BiTlF6 (R-3) (-1.2% biaxial strain in the (10-10) plane) was studied in PBEsol, where its mean atomic volume equals 19.0 Å3/atom.
ordered W0.5Mo0.5Pt2 (P4/mmm, tetragonal) was studied in OFR2, where its mean atomic volume equals 15.1 Å3/atom.
La2Se3 (C2/c, monoclinic) was studied in PET-MAD-S 1.6 (machine-learned potential), where its mean atomic volume equals 34.5 Å3/atom.
TiCuSiP (P4/nmm, tetragonal) was studied in r2SCAN+rVV10, where its mean atomic volume equals 13.5 Å3/atom.
Within PET-OMat-S (machine-learned potential), Sn4AsSbBr2 (P2/m) is found to have a mean atomic volume of 30.9 Å3/atom.
Within HSE06, Ba4PdP (P2/m, monoclinic) is found to have a mean atomic volume of 49.4 Å3/atom.
Within r2SCAN-L, Si5C (Imm2) is found to have a mean atomic volume of 16.3 Å3/atom.
K2TlAsF6 (R3, rhombohedral) was studied in MS-PBEl, where its mean atomic volume equals 20.4 Å3/atom.
Li2Pb2Se3 (C2/m, monoclinic) was studied in PBEsol, where its mean atomic volume equals 24.6 Å3/atom.
Within r2SCAN, IrRu3 (Imm2, orthorhombic) is found to have a mean atomic volume of 13.7 Å3/atom.
Experiment gives Sr2ZnWO6 (Fm-3m) a volume of 12.59 Å³/atom (diffraction). Within r2SCAN, tetragonal double perovskite Sr2ZnWO6 is found to have a mean atomic volume of 12.5 Å3/atom.
Ti6NbAlC4 (P-6m2) was studied in r2SCAN, where its mean atomic volume equals 12.8 Å3/atom.